According to HSE06, VCrO$_{4}$-III has a largest local magnetic moment (spin contribution) of 2.885 μB. In experiments on VCrO4 (Cmcm), the ordered moment is 2.1 μB (powder, for Cr, 4.2 K, low-resolution neutron diffraction). At the r2SCAN level, triclinic VLi$_{4}$KO$_{5}$ [#2] shows a largest local magnetic moment (spin contribution) of 0.000 μB. According to LDA+U, rhombohedral PtNiF$_{6}$ [#148] (+1.5% biaxial strain parallel to (0001)) has a largest local magnetic moment (spin contribution) of 1.713 μB. According to r2SCAN, tetragonal Ga$_{3}$Ni$_{12}$Hf [#123] (+2% biaxial strain parallel to (001)) has a largest local magnetic moment (spin contribution) of 0.366 μB. According to PW91, a sheet of CrBr3 has a largest local magnetic moment (spin contribution) of 2.777 μB. At the PBE+U level, cubic Ni$_{2}$Eu$_{3}$Si [#227] shows a largest local magnetic moment (spin contribution) of 6.810 μB. According to r2SCAN, tetragonal Ti$_{2}$MnPbO$_{6}$ [#123] has a largest local magnetic moment (spin contribution) of 4.624 μB. At the PBE+U level, tetragonal ZnNi$_{9}$Co$_{2}$O$_{16}$ [#115] shows a largest local magnetic moment (spin contribution) of 3.030 μB. According to PBE+U, orthorhombic CrTl$_{2}$F$_{5}$ [#63] has a largest local magnetic moment (spin contribution) of 2.900 μB. According to r2SCAN, tetragonal CuCdF$_{4}$ [#123] (remark: not the ground state) has a largest local magnetic moment (spin contribution) of 0.734 μB. According to LDA+U, orthorhombic MnO$_{2}$ [#58] (remark: not the ground state) has a largest local magnetic moment (spin contribution) of 2.774 μB. When MnO2 (P42/mnm) is measured, the ordered moment is 2.34 μB (for Mn). At the PBEsol+U level, Co2WMoO8 [P2] (-2.4% uniaxial strain along [100]) shows a largest local magnetic moment (spin contribution) of 2.684 μB. According to PBE+U, tetragonal Mn$_{2}$Cd$_{3}$O$_{7}$ [#139] has a largest local magnetic moment (spin contribution) of 2.970 μB. At the PBE+U level, trigonal Nb$_{2}$Zn$_{2}$Ni$_{2}$O$_{9}$ [#165] shows a largest local magnetic moment (spin contribution) of 1.790 μB. At the PBE+U level, tetragonal MnTi$_{2}$Ba$_{4}$O$_{10}$ [#139] shows a largest local magnetic moment (spin contribution) of 3.500 μB. At the PBE+U level, tetragonal BiNi$_{2}$Sr$_{5}$O$_{10}$ [#139] shows a largest local magnetic moment (spin contribution) of 1.370 μB. At the PBE level, Na2NiO6 [R-3] (remark: doubtful) shows a largest local magnetic moment (spin contribution) of 0.582 μB. At the AM05 level, spinel Cr$_{2}$MgS$_{4}$ (at 5 GPa) shows a largest local magnetic moment (spin contribution) of 2.808 μB. At the PBEsol level, Na2CuF4 [P21/c] shows a largest local magnetic moment (spin contribution) of 0.694 μB. According to HSEsol, VNbO4 [I-4m2] (spins alternating (110) planes) has a largest local magnetic moment (spin contribution) of 1.478 μB. At the PBE level, a two-dimensional crystal of MnCl$_{3}$ shows a largest local magnetic moment (spin contribution) of 4.182 μB. At the revTPSS level, tetragonal NbTiSn$_{2}$O$_{6}$ [#123] (remark: doubtful) shows a largest local magnetic moment (spin contribution) of 0.255 μB. According to PBE+U, monoclinic V$_{2}$AgF$_{7}$ [#15] has a largest local magnetic moment (spin contribution) of 1.910 μB. According to r2SCAN, rhombohedral BiTiLa$_{2}$O$_{6}$ [#146] has a largest local magnetic moment (spin contribution) of 0.113 μB.